Computed values

When vanadium oxyphosphate [C2] (temperature: 300) is calculated with r²SCAN, the phonon thermal conductivity along the c axis at 300 K from r2SCAN Boltzmann transport calculations is 6.69 W/(m·K).
When BiRhSe [Pbca] (temperature: 300) is calculated with r²SCAN+rVV10, the phonon thermal conductivity along the c axis at 300 K from r2SCAN Boltzmann transport calculations is 9.18 W/(m·K).
When ZnAs [Pbca] (temperature: 300) is calculated with r²SCAN, the phonon thermal conductivity along the c axis at 300 K from r2SCAN Boltzmann transport calculations is 3.58 W/(m·K). In experiments on ZnAs (Pbca), the thermal conductivity is 2 W/(m K) (295 K, total conductivity measured at 2-400 K).
We ran r²SCAN on Mg2O3Zn [P-3m1] (temperature: 300) and found that its phonon thermal conductivity along the c axis at 300 K from r2SCAN Boltzmann transport calculations is 8.82 W/(m·K).
When Cl2MgS2Se4Sn3 [P-3m1] (temperature: 300) is calculated with r²SCAN+rVV10, the phonon thermal conductivity along the c axis at 300 K from r2SCAN Boltzmann transport calculations is 0.64 W/(m·K).
When sodium aurate [C2/m] (temperature: 300) is calculated with r²SCAN, the phonon thermal conductivity along the c axis at 300 K from r2SCAN Boltzmann transport calculations is 5.29 W/(m·K).
We ran r²SCAN on orthorhombic-I hafnia (temperature: 300) and found that its phonon thermal conductivity along the c axis at 300 K from r2SCAN Boltzmann transport calculations is 14.93 W/(m·K). When HfO2 (phase not stated) is measured, the thermal conductivity is 1.1 W/(m K) (298 K).
We ran r²SCAN on LaCu2BS4 [P3121] (temperature: 300) and found that its phonon thermal conductivity along the c axis at 300 K from r2SCAN Boltzmann transport calculations is 3.30 W/(m·K).
When triclinic ruthenium tetraphosphide (temperature: 300) is calculated with r²SCAN, the phonon thermal conductivity along the c axis at 300 K from r2SCAN Boltzmann transport calculations is 26.92 W/(m·K).
When garnet-type La3Sc2Ga3O12 (temperature: 300) is calculated with r²SCAN, the phonon thermal conductivity along the c axis at 300 K from r2SCAN Boltzmann transport calculations is 6.80 W/(m·K).
When Fe3IrLaSb12 [R-3] (temperature: 300) is calculated with r²SCAN, the phonon thermal conductivity along the c axis at 300 K from r2SCAN Boltzmann transport calculations is 3.36 W/(m·K).
When InNS2Zn2 [Imm2] (temperature: 300) is calculated with r²SCAN+rVV10, the phonon thermal conductivity along the c axis at 300 K from r2SCAN Boltzmann transport calculations is 17.74 W/(m·K).